Simulation summary

Compound, Space group, System, Functional, Result, measured
Zr6Hg6C5, "P-3m1, trigonal", -, r2SCAN, ρ_calc 10.06 g cm⁻³; E_hull (compound itself excluded from the hull) 9 meV per atom; cohesive energy 5.05 eV atom⁻¹; Fermi-level density of states 0.28 per eV per atom, -
Pt9Ge2As6, "Fm-3m, cubic", -, r2SCAN+rVV10, total magnetic moment per atom 0.00 Bohr magnetons per atom, -
zinc-blende ZnS, "F-43m, cubic", -, HSE06+D3, average volume per atom 19.2 Å^3/atom, volume 19.84 Å³/atom (diffraction)
B2 TiRu, "Pm-3m, cubic", isolated Pb solute atom, r2SCAN, dissolution energy of lead 0.93 eV; E_sol(Pb) at the solubility limit 0.93 eV; change in supercell volume due to one Pb atom 7.1 Å^3; E_bind(Pb–vac) 0.20 eV, -
Zn3H2O2, "P-4m2, tetragonal", "v_Zn (q = 0) center, at the Zn-rich extreme", r2SCAN, ΔEf 0.82 eV, -
Bi2Si3O9, P63/m, -, "a calculation of effective masses (r2SCAN on HSE06's structure, without spin-orbit coupling)", electron effective mass for density of states calculations 0.98 m₀; hole density-of-states effective mass 2.47 m₀; mean hole effective mass mh* 2.38 m₀; smallest vertical gap to the next band up among states near the conduction band edge 0.83 eV; smallest principal value of the conduction-band effective mass tensor 0.49 m₀; largest principal value of the conduction-band effective mass tensor 1.46 m₀, -
V2Tc2Si(110), "I4/mmm, tetragonal", -, r2SCAN, WF 4.74 eV, -
La2Pt2O7, "Fd-3m, cubic", -, r2SCAN, modulus of rigidity (G) 78 GPa; modulus of elasticity 206 GPa, -
Ba2AgP, "R-3m, rhombohedral", -, DD-RSH-CAM with spin-orbit coupling, calculated E_gap 1.29 eV, -
LuScCu4(100), "F-43m, cubic", -, the study of adsorption in BEEF-vdW (on RPBE's structures), σ_BEEF-vdW(ΔE_ads(C)) 0.29 eV, -
CaHf4O9, "P1, triclinic", spin polarization neglected, r2SCAN, E_form -3.74 eV atom⁻¹, -
CoZr2N2Se2, R-3m, -, r2SCAN, modulus of rigidity (G) 59 GPa; modulus of elasticity 154 GPa, -
CdZnBe3S5, P1, -, r2SCAN+rVV10, average volume per atom 17.1 Å^3/atom, -
Ir2Sn3, P63/mmc, "(0001) surface, sites: 2", "RPA, on RPBE's structures", RPA adsorption energy of CO -1.07 eV, -
BeB4, Pnma, -, r2SCAN, E_form 0.10 eV atom⁻¹, BeB4 (phase not stated): formation enthalpy -20.8 kcal/mol (298 K)
BaCaW2O8, "C2/m, monoclinic", -, "r2SCAN+U ΔSCF, scaled to measurement", "estimated E_abs (Ce³⁺, lowest 4f→5d) 3.57 eV", -
TaMnGa6, "P4/mmm, tetragonal", -, r2SCAN, modulus of rigidity (G) 58 GPa; modulus of elasticity 146 GPa, -
Hf3Sn2C2, "R-3m, rhombohedral", -, r2SCAN, average volume per atom 17.1 Å^3/atom, -
TiNiSi-type LaPtSn, -, -, r2SCAN, total magnetic moment per atom 0.00 Bohr magnetons per atom, -
BiBO3, P212121, -, HSE06, calculated E_gap 4.89 eV, -
Lu3NbO7, P1, -, r2SCAN, total magnetic moment per atom 0.00 Bohr magnetons per atom, -
CaIn2As2, "P6_3/mmc, hexagonal", -, r2SCAN, ρ_calc 5.19 g cm⁻³; E_hull (compound itself excluded from the hull) -54 meV per atom; cohesive energy 3.31 eV atom⁻¹, -
Ba4Ge3O10, "C2/c, monoclinic", -, PBEsol, E_form -2.41 eV atom⁻¹, -
Li2Mo3S4, P1, -, r2SCANh, total magnetic moment per atom 0.00 Bohr magnetons per atom, -